formula	symmetry	system	theory	remark	result	measured
CsCuO	I4/mmm, no. 139	-	DFT (LDA)	-	V/N 22.8 A^3/atom	CsCuO (Ama2): volume = 25.60 Å³/atom (diffraction)
Ru5Rh	P-6m2, no. 187	neutral nitrogen interstitial, 54-atom simulation cell	DFT-PBEsol	-	density of electronic states g(E) within roughly 0.4 eV on either side of the Fermi level 0.886 states/eV per atom	-
MgPd3Cu2	-	(10-10)-oriented film, ~7 Å thick ({211} of the parent cubic lattice)	DFT (LDA)	-	density of electronic states g(E) within roughly 0.2 eV on either side of the Fermi level 0.310 states/eV per atom	-
TiNbAlN	P-6m2, no. 187	(11-20) slab, film 4.5 angstroms in thickness	DFT-r2SCAN	-	specific surface energy 2.27 J/m2	-
Cs4Na4Tl4Bi3Sb	R3m, no. 160	-	DFT-HSE06	-	crystallographic density Dx 5.463 g cm⁻³; avg. NN distance rNN 3.346 Å; unit-cell edge length a 10.60 Å; c-axis lattice parameter 20.52 Å; average nearest-neighbor distance around Bi (CN = 6) 3.244 Å; average nearest-neighbor distance around Sb (CN = 6) 3.198 Å	-
InGa2P2As	Imm2, no. 44	-	PET-OMAD-S (machine-learned potential)	-	Hill shear modulus 34.55 GPa; Young's modulus (Voigt–Reuss–Hill average) 88.83 GPa; ν (Hill average) 0.285; longitudinal sound velocity vl (polycrystalline) 4.906 km/s; shear sound speed (polycrystalline) 2.688 km/s; Debye temperature from elastic constants 315.4 K	-
Y5PtSe4	I4/mmm, no. 139	-	DFT-PBEsol	-	elastic tensor component C44 26.03 GPa; ν (Hill average) 0.298; longitudinal sound velocity vl (polycrystalline) 4.464 km/s; shear sound speed (polycrystalline) 2.395 km/s; Debye temperature from elastic constants 278.9 K	-
Al3B3N3SbP2	P31m, no. 157	-	DFT-PBEsol	-	V/N 12.3 A^3/atom	-
Mg2Pd	I41/amd, no. 141	neutral missing palladium atom, 48-site supercell, μ_Mg at the Mg-rich limit	r2SCAN+SOC	doubtful: it includes the strain energy of another functional's geometry	formation energy 0.36 eV	-
LaPd6In	P4/mmm, no. 123	neutral missing palladium atom (next to 4 La and 8 Pd), 32-atom simulation cell	DFT-r2SCAN	-	average outward displacement of the defect's nearest neighbors -0.015 Å; maximum host-atom displacement 0.084 Å	-
TiTa4W5	P4/mmm, no. 123	(110) slab, film 6.8 angstroms in thickness	DFT-PBEsol	-	electron work function 4.87 eV	-
RbVSe2	Fddd, no. 70	neutral missing selenium atom, 32-atom cell, chemical potentials of the pure elements	PET-OMat-S (machine-learned potential)	-	formation energy 3.37 eV	-